{"formula": "PtZr3", "sg": "Cmcm", "xc": "N12", "volume [Å³/atom]": 21}
{"formula": "W6NbTa", "sg": "Cmmm", "xc": "r²SCAN", "volume [Å³/atom]": 16}
{"formula": "beta-Lu2Si2O7", "xc": "r²SCAN", "volume [Å³/atom]": 13, "experiment": "volume = 12.51 Å³/atom (293 K, diffraction)"}
{"formula": "CsSn2Br5", "sg": "I4/mcm", "case": "+3% uniaxial strain along [110]", "xc": "CHGNet 0.3.0 (machine-learned potential)", "volume [Å³/atom]": 39, "experiment": "unstrained CsSn2Br5 (I4/mcm): volume = 34.36 Å³/atom (diffraction)"}
{"formula": "Ta3NbB4", "sg": "Pmm2", "xc": "MACE-MPA-0 (machine-learned potential)", "volume [Å³/atom]": 11}
{"formula": "Pd12Re", "sg": "Im-3", "xc": "PBEsol", "volume [Å³/atom]": 15}
{"formula": "In3CuSr", "sg": "I4mm", "xc": "HSE06", "volume [Å³/atom]": 25}
{"formula": "WLuBa2O6", "sg": "P4/mmm", "case": "uniaxially strained by +2% along [100]", "xc": "MACE-MPA-0 (machine-learned potential)", "volume [Å³/atom]": 15}